Computed values

| compound | space group | system | functional | remark | result | measured |
|---|---|---|---|---|---|---|
| ordered Ba0.5Ca0.5LiP | #164 | - | PBEsol on HSE06 bands with spin–orbit coupling | - | isotropically averaged electron mobility μ_e at 300 K 42.54 cm² V⁻¹ s⁻¹; in-plane (basal) electron mobility at 300 K 54.67 cm² V⁻¹ s⁻¹; mobility of electrons parallel to the c axis at T = 300 K 18.27 cm² V⁻¹ s⁻¹; one-third of the trace of the hole mobility tensor at 300 K 102.9 cm² V⁻¹ s⁻¹; μ_h,ab (300 K) 70.89 cm² V⁻¹ s⁻¹; μ_h (∥ c, 300 K) 166.8 cm² V⁻¹ s⁻¹ | - |
| wolframite-type ScNbO4 | P2/c | - | HSE06 hybrid DFT | - | theoretical direct gap E_g,dir 5.227 eV | band gap 4.8 eV (monoclinic wolframite-type, powder, UV-vis diffuse reflectance) |
| W2IrNi | Pmmm | - | r2SCAN meta-GGA | - | V/N 14.1 Å3/atom | - |
| wurtzite GeC | P63mc | - | GGA-PBEsol | - | theoretical E_g 2.27 eV | - |
| AlKSbH | #160 | -1% isotropic strain within the (0001) plane | PET-OMat-S (machine-learned potential) | - | V/N 26.3 Å3/atom | - |
| ordered ScGa0.5Al1.5 | #25 | - | GGA-PBEsol | - | V/N 17.7 Å3/atom | - |
| Mo3NbHf | #160 | - | MACE-MPA-0 (machine-learned potential) | - | V/N 17.2 Å3/atom | - |
| Pd2AgZn | P4/mmm | - | GGA-PBEsol | - | V/N 14.6 Å3/atom | - |
| copper germanide | #139 | - | r2SCAN+SOC | - | electronic DOS in a window of about ±0.2 eV centered on the Fermi energy 0.244 states/eV per atom; mean magnitude of the group velocity on the Fermi surface 8.930 10⁵ m/s | - |
| AgAuSc | #107 | - | PET-OMat-S (machine-learned potential) | - | compression modulus 101 GPa | - |
| Sc3Se2SF3 | #155 | - | DSH+SOC | - | theoretical direct gap E_g,dir 2.156 eV | - |
| ordered BaZn0.25Cd0.75Sn | #44 | - | r2SCAN meta-GGA | doubtful: the cell and its end members may not have kept one structure | formation energy referenced to the P63/mmc phases of BaZnSn and BaCdSn 5.813 meV atom⁻¹ | - |
| beta-sodium disulfide | #194 | - | GW (G0W0 from PBE) | - | theoretical E_g 2.96 eV | - |
| MnCuAl | P4/nmm | - | r2SCAN meta-GGA | - | lowest q = 0 optical phonon frequency ν_opt (minus sign if imaginary) 144.8 cm-1 | - |
| AgPdLu2 | #123 | - | HSE06 hybrid DFT | - | enthalpy of formation -0.69 eV per atom | - |
| NbAg2BaS4 | #23 | - | HSE06 hybrid DFT | - | enthalpy of formation -0.96 eV per atom | - |
| V2Hf2CN3 | #123 | - | GGA-PBEsol | - | enthalpy of formation -1.25 eV per atom | - |
| MoTa4 | #166 | +1.5% strain applied along the [11-20] axis | OFR2 | - | electronic DOS in a window of about ±0.2 eV centered on the Fermi energy 1.065 states/eV per atom; ΔE vs. the undeformed cell 1.993 meV atom⁻¹; axial stress under uniaxial loading (tensile positive) 2.647 GPa | - |
| Ru3Rh2Pt | P3m1 | - | SevenNet-l3i5 (machine-learned potential) | - | V/N 14.4 Å3/atom | - |
| YBa | #194 | - | r2SCAN+SOC | - | electronic DOS in a window of about ±0.2 eV centered on the Fermi energy 1.634 states/eV per atom | - |
| w-boron nitride | #186 | -0.5% isotropic strain within the (11-20) plane | PET-OMat-S (machine-learned potential) | - | direction-averaged lattice contribution to the thermal conductivity at 300 K 655.0 W/(m K); lattice contribution to the thermal conductivity normal to the c axis at 300 K 672.2 W/(m K); lattice contribution to the c-axis thermal conductivity at 300 K 620.4 W/(m K); isotropic average of the lattice thermal conductivity tensor at 300 K in the absence of isotopic disorder 1215 W/(m K) | unstrained BN (P63/mmc): thermal conductivity 420 W/(m K) (in the basal plane, 295 K, time-domain thermoreflectance), thermal conductivity 4.8 W/(m K) (along c, 295 K, time-domain thermoreflectance); unstrained BN (cubic, F-43m): thermal conductivity 740 W/(m K) (296 K) |
| La3As2Bi | #164 | in the unit cell of Y3As2Bi | HISS | - | electronic DOS in a window of about ±0.2 eV centered on the Fermi energy 0.124 states/eV per atom | - |
| kesterite-type copper zinc tin sulfide | - | - | HSE06 hybrid DFT | - | unit-cell parameter a 5.453 Å; lattice parameter c 10.87 Å; density 4.513 g/cc; average distance from each atom to its closest neighbor 2.345 Å; shortest Cu–neighbor distance in the first coordination shell 2.330 Å; distance from copper to the furthest atom in its first coordination sphere 2.337 Å | a = 5.434, c = 10.856 Å (kesterite, single crystal, single-crystal XRD), density 4.6 g/cm³ (kesterite, X-ray density from cell and atomic weights, approximate) |
| AuPt4 | #87 | - | GGA-PBEsol | - | electronic DOS in a window of about ±0.4 eV centered on the Fermi energy 1.262 states/eV per atom | - |